- Ga2AlN3 (Cc), neutral v_N defect (site 1 of 3), 36-site supercell: mBEEF calculated widest DOS gap near the Fermi level EF 2.672 eV, calculated energy separation between the highest filled and lowest empty states 0.000 eV [experimental value: Ga2AlN3 (alloy, P63mc): band gap = 4.09 eV (film, photoluminescence peak)]
- zinc blende AlN: DFT-LDA calculated widest DOS gap near the Fermi level EF 3.250 eV, calculated energy separation between the highest filled and lowest empty states 3.250 eV [experimental value: band gap = 5.4 eV (zincblende, 298 K)]
- BaGe7P12 (R-3), As_P defect (site 1 of 2), sublattice concentration 1/24: r2SCAN+rVV10 calculated widest DOS gap near the Fermi level EF 1.247 eV, calculated energy separation between the highest filled and lowest empty states 1.247 eV [experimental value: undoped BaGe7P12 (R-3): band gap = 1.6 eV (powder, diffuse reflectance)]
- orthorhombic BeSiN2 (Pna21), In substituting for Si, 1 in 8: DD-RSH-CAM calculated widest DOS gap near the Fermi level EF 5.458 eV, calculated energy separation between the highest filled and lowest empty states 1.424 eV, net μ_spin per cell 1 Bohr magnetons, highest spin moment of any atom 0.448 Bohr magnetons
- TiSiO4 (P-421m), neutral Ti-on-Si antisite, 48-atom cell: r2SCAN0 calculated widest DOS gap near the Fermi level EF 4.385 eV, calculated energy separation between the highest filled and lowest empty states 4.385 eV
- 4H-SiC (P63mc), Ag substituting for Si (site 1 of 2), 1 in 16: HSE (remark: doubtful) calculated widest DOS gap near the Fermi level EF 1.219 eV, net μ_spin per cell 0.500 Bohr magnetons, highest spin moment of any atom 0.143 Bohr magnetons [experimental value: undoped SiC (4H polytype, P63mc): band gap = 3.26 eV]
- Sc3InAl2N6 (Cm): LAK calculated widest DOS gap near the Fermi level EF 1.884 eV, calculated energy separation between the highest filled and lowest empty states 1.884 eV
- Ga2PSb (I-42d): DFT-LDA calculated widest DOS gap near the Fermi level EF 0.576 eV, calculated energy separation between the highest filled and lowest empty states 0.576 eV
- InGaSb2 (I-42d), Al substituting for In, 1 in 8: r²SCAN calculated widest DOS gap near the Fermi level EF 0.302 eV, calculated energy separation between the highest filled and lowest empty states 0.302 eV [experimental value: undoped Ga0.5In0.5Sb (alloy, F-43m): band gap = 0.43 eV]
- AgHgPS4 (Pc): HSE calculated widest DOS gap near the Fermi level EF 2.588 eV, calculated energy separation between the highest filled and lowest empty states 2.588 eV [experimental value: band gap = 2.63 eV (optical band gap)]
- SnS2 (Fd-3m), Mo_Sn defect, sublattice concentration 1/16: DD-PBE0 calculated widest DOS gap near the Fermi level EF 1.232 eV, calculated energy separation between the highest filled and lowest empty states 1.232 eV, net μ_spin per cell 2 Bohr magnetons, highest spin moment of any atom 1.549 Bohr magnetons [experimental value: undoped SnS2 (berndtite, P-3m1): band gap = 2.1 eV]
- AgC2N2H4S (P-1), neutral v_S defect, 60-site supercell: r²SCAN calculated widest DOS gap near the Fermi level EF 3.524 eV, calculated energy separation between the highest filled and lowest empty states 3.524 eV
- In4AlAsSb4 (P1), Mg_In defect (site 2 of 4), sublattice concentration 1/12: r²SCAN calculated widest DOS gap near the Fermi level EF 0.278 eV, calculated energy separation between the highest filled and lowest empty states 0.000 eV
- zircon-type ScVO4, Te_Sc defect, sublattice concentration 1/8: HSE calculated widest DOS gap near the Fermi level EF 2.538 eV, calculated energy separation between the highest filled and lowest empty states 2.538 eV, net μ_spin per cell 1 Bohr magnetons, highest spin moment of any atom 0.736 Bohr magnetons [experimental value: undoped ScVO4 (I41/amd): optical gap = 3.49 eV (77 K, lowest band of the luminescence excitation spectrum)]
- AlOCl, neutral Al vacancy in a sheet, 24-atom cell: HLE17 calculated widest DOS gap near the Fermi level EF 4.766 eV, calculated energy separation between the highest filled and lowest empty states 0.000 eV
- Bi2Ge3O9 (P63/m), Se_Ge defect, sublattice concentration 1/6: HSE calculated widest DOS gap near the Fermi level EF 4.152 eV, calculated energy separation between the highest filled and lowest empty states 4.152 eV
- Fr2NiO2 (I4/mmm), Cl_O defect, sublattice concentration 1/10: GGA-PBEsol calculated widest DOS gap near the Fermi level EF 0.637 eV, calculated energy separation between the highest filled and lowest empty states 0.000 eV
- FrCdCl3 (Pm-3m): SCAN+rVV10 calculated widest DOS gap near the Fermi level EF 2.319 eV, calculated energy separation between the highest filled and lowest empty states 2.319 eV
- Cd2BiAsO6 (Cmc21), neutral O vacancy (site 2 of 4), 40-atom cell: GW (G0W0@r2SCAN) calculated widest DOS gap near the Fermi level EF 3.554 eV, calculated energy separation between the highest filled and lowest empty states 3.554 eV
- BaGa2B2O7 (Cmcm), neutral v_B defect, 24-site supercell: r²SCAN calculated widest DOS gap near the Fermi level EF 2.930 eV
- thortveitite-type Ca2As2O7: r2SCANh calculated widest DOS gap near the Fermi level EF 5.446 eV, calculated energy separation between the highest filled and lowest empty states 5.446 eV
- Pb6S5Se (P-3m1): HSE calculated widest DOS gap near the Fermi level EF 0.873 eV, calculated energy separation between the highest filled and lowest empty states 0.873 eV
- KNaLaNbO5 (P4/nmm), Ge_Nb defect, sublattice concentration 1/4: HSE calculated widest DOS gap near the Fermi level EF 3.681 eV, calculated energy separation between the highest filled and lowest empty states 1.169 eV, net μ_spin per cell 1 Bohr magnetons, highest spin moment of any atom 0.239 Bohr magnetons
- NaNb3O8 (Pmmn), Hf substituting for Nb (4-fold site), 1 in 12: GGA-PBEsol calculated widest DOS gap near the Fermi level EF 2.516 eV, calculated energy separation between the highest filled and lowest empty states 0.000 eV